With rev-vdW-DF2, we obtain for Mo2S8TaW [Cm, monoclinic] a formation energy of -1.06 eV per atom. In the lab, O3W (P21/c) shows a formation enthalpy of -842.9 kJ/mol. With DFT-PBEsol, we obtain for tetragonal O3W [P4/ncc, tetragonal] a formation energy of -2.21 eV per atom. With DFT-PBE, we obtain for AgAs2CuTe2 [Pmn21, orthorhombic] a formation energy of -0.02 eV per atom. Calculations on a sheet of P2S3 [P-1] (1 layer) with PBE+D3(BJ) yield a formation energy of -0.13 eV per atom.